compound, space group, case, lab value, theory, remark, result
LaYFe2CGe2, Cm, "(0 1 0)-oriented surface, d_slab = 6.0 Å", -, PBEsol, -, net spin moment 0.22 μ_B/atom
high-temperature Ru2Ge3, -, "W_Ru (site 1 of 3), 1 out of 16", -, r2SCAN+D3(BJ)-ATM, doubtful: it includes the strain energy of another functional's geometry, substitution energy E_sub 2.68 eV
Zr4CoGa, P4/mcc, "(1 0 1)-oriented surface, d_slab = 6.2 Å", -, r2SCAN, -, specific surface energy 1.76 J m⁻²
w-BN, P6_3mc, "In_B, 1 out of 36", -, r2SCAN, -, substitution energy E_sub 9.78 eV
Cs2LiCoC6N6, Fm-3m, "V_Cs⁰, supercell of 32 atoms", -, PBEsol, -, net spin magnetization integrated over the cell 1 μ_B; largest on-site spin moment 0.354 μ_B
AlZrTe, P4/nmm, -, -, PBEsol, -, N(E) within ~0.4 eV of E_F 0.681 states/eV per atom
scheelite-type LiBiF4, -, "(0 0 1)-oriented surface, d_slab = 11.2 Å", -, r2SCAN, -, specific surface energy 0.62 J m⁻²
Ba3ScZr2O9, P-3m1, "Sr substituting for Ba (site 2 of 2), 1 in 6", -, MACE-MPA-0 (machine-learned potential), -, substitution energy E_sub 0.01 eV
Sn5Ge4Si7, Pm, "neutral Sn vacancy (next to 1 Ge, 2 Si and 1 Sn), 32-atom cell, from the pure elements", -, r2SCAN, -, formation energy E_f 1.03 eV
CsSnSbBr6, P312, "(11-20)-oriented surface, d_slab = 7.4 Å", -, N12-SX, -, conduction band minimum below the vacuum level 3.01 eV
β-AgAlO2, -, "(1 0 0)-oriented surface, d_slab = 5.3 Å", bulk AgAlO2 (Pna21): band gap 2.83 eV, LDA, -, computed E_g 1.52 eV
α-LiNbWO6, -, -, -, PBEsol, -, ΔE_f -2.46 eV atom⁻¹
MgCd3Te3Se, R3m, -, -, PBEsol, -, K_0 42 GPa
In3Al2P5, C2, "(1 0 0)-oriented surface, d_slab = 9.0 Å", "In3Al2P5 (alloy, P63mc): band gap 2.23 eV (nanostructure, 300 K, photoluminescence)", HSE06, -, "computed direct gap E_g,dir 0.875 eV"
YLuGe2O7, C2, "neutral Ge vacancy, 33-atom cell, from the pure elements", -, PBEsol, -, formation energy E_f 12.34 eV
Hf4InSn, P4/mcc, -, -, r2SCAN+rVV10, -, N(E) within ~0.4 eV of E_F 0.664 states/eV per atom
Hg3Se2Cl2, I2_13, "P_Se, 1 out of 8", -, HSE06, -, computed energy gap between occupied and unoccupied states 1.430 eV; net spin magnetization integrated over the cell 1 μ_B; largest on-site spin moment 0.291 μ_B
LaGaSe2, Pmn21, "neutral La vacancy, 32-atom cell", -, PBEsol, -, computed largest gap near E_F 0.982 eV; computed energy gap between occupied and unoccupied states 0.000 eV
WMoGe2, -, "(11-20) film, about 10 Å thick", -, r2SCAN, -, computed E_g 0.00 eV
SrMg5P4, P-3m1, "(11-20)-oriented surface, d_slab = 8.4 Å", -, HLE16, -, ionization potential (IP) 5.11 eV
InGa2TeSe2, P3m1, -, -, HSE06+D3(BJ), -, computed largest gap near E_F 0.904 eV; computed energy gap between occupied and unoccupied states 0.904 eV
Ta5Re6Si, Cmmm, -, -, PBEsol, -, ΔE_f -0.35 eV atom⁻¹
Au5AgZn4, P4/mmm, -, -, PET-MAD-S 1.6 (machine-learned potential), -, volume per atom 16.1 Å^3/atom
InAlN2, Pna2_1, "(1 0 0)-oriented surface, d_slab = 8.6 Å", -, PET-OMat-S (machine-learned potential), -, specific surface energy 1.58 J m⁻²